Calculated properties

Crystal	Symmetry	System	experimental value	Method	Result
BGaP2	#115	-	-	rSCAN	hole effective mass (harmonic mean over directions) 0.244 m_0
AsB	#216	lattice fixed to that of BP	unstrained AsB (F-43m): smallest direct gap = 4.12 eV (298 K, ellipsometry)	HSE06@PBE	calculated Eg^dir 4.354 eV
Al2TaW	#123	-	-	DFT (r2SCAN)	V/N 15.9 Å³ per atom
CuMgO2	#115	-	-	MACE-MPA-0 (machine-learned potential)	GH 35.31 GPa; VRH-averaged elastic modulus E 96.51 GPa; elastic stiffness c11 229.6 GPa; elastic stiffness c12 203.0 GPa; elastic stiffness c13 91.52 GPa; elastic stiffness c33 93.81 GPa
Zn2STe	P-4m2	-1.5% biaxial strain in the (001) plane	-	DFT-PBEsol	V/N 23.0 Å³ per atom
ScGaN2	R-3m	on the lattice of ScInN2	-	PBEsol+SOC	calculated Eg^dir 1.172 eV
rock-salt HfN	Fm-3m	-	HfN (Fm-3m): plasma energy = 8.01 eV (film, 295 K, Drude-Lorentz fit to published optical spectra)	DFT-PBE	electronic density of states near the Fermi level (within about 0.4 eV) 0.305 states/eV per atom; polarization-averaged intraband plasma energy 9.144 eV; direction-averaged resistivity scaling figure of merit (ρ0λ) 6.614 10⁻¹⁶ Ω m²
LaP4Sc3	#221	-	-	PET-OMAD-S (machine-learned potential)	transverse wave speed cT in a polycrystalline solid 3.198 km s⁻¹; Debye temperature ΘD from the average sound velocity 385.9 K